A-site-ordered perovskite LaCu3Cr4O12
functional: HSE06
largest unsigned sphere-projected magnetic moment among chromium sites: 2.34 μB
lab value: ordered moment 1.6 μB (for Cr, 5 K, neutron powder diffraction)

MgMnIr4Ga2 (P4/mmm)
functional: r²SCAN
Mn 3d partial density of states at the Fermi level per eV per Mn atom: 0.51
Ir 5d partial density of states at the Fermi level per eV per Ir atom: 0.50
Ga 4s partial density of states at the Fermi level per eV per Ga atom: 0.016
Ga 4p partial density of states at the Fermi level per eV per Ga atom: 0.11

LiBa2GaO4 (P21/m)
functional: r²SCAN
distance to the convex hull: 0.0 meV atom⁻¹
E_coh per atom: 5.04 eV/atom
calculated density: 5.55 g/cm3

AlV2F9 (P-3m1)
functional: r2SCAN+U
bulk modulus divided by modulus of rigidity: 2.07
longitudinal acoustic velocity: 8.03 km s⁻¹
S-wave velocity V_S: 4.35 km s⁻¹
mean sound speed: 4.86 km s⁻¹
θ_Debye: 607 K
minimum lattice thermal conductivity: 1.6 W m⁻¹ K⁻¹

AgCrTiS4 (Cm)
functional: r²SCAN
electron effective mass m*: 0.75 mₑ

Ca2Ga2O2Se3 (P-3m1)
functional: r2SCAN+rVV10
m_e* (∥ ab): 0.15 mₑ
electron mass parallel to the c-axis: 0.94 mₑ

Ta5Ga2Sn (Fmmm)
functional: r²SCAN
imaginary part of the interband dielectric function at 3 eV: 17
imaginary part of the interband dielectric function at 5 eV: 11

BaRhIn3 (Pnma)
functional: r²SCAN
Fermi-level density of states: 0.54 per eV per atom

C14H18N4O4S2 (P-1)
functional: r2SCAN+rVV10 shifted to the HSE06 gap
refractive index at 589 nm at 29° to the c axis: 1.56
index of refraction at 589 nm along a principal axis tilted 13° from b: 1.84
refractive index at 589 nm in a direction 41° from the a axis: 2.20

Pd6AlSe2 (I4mm)
functional: r²SCAN
optical reflectivity R at 450 nm: 60 %
optical reflectivity R at 550 nm: 64 %
optical reflectivity R at 633 nm: 66 %
optical reflectivity R at 650 nm: 66 %

SrMg5Zn2 (Immm)
functional: r²SCAN
computed electronic band gap: 0.00 eV

Sr3SbO6 (R-3)
functional: r²SCAN
nearest-neighbour bond length d(Sb–O): 1.98 Å
nearest-neighbour bond length d(Sr–O): 2.44 Å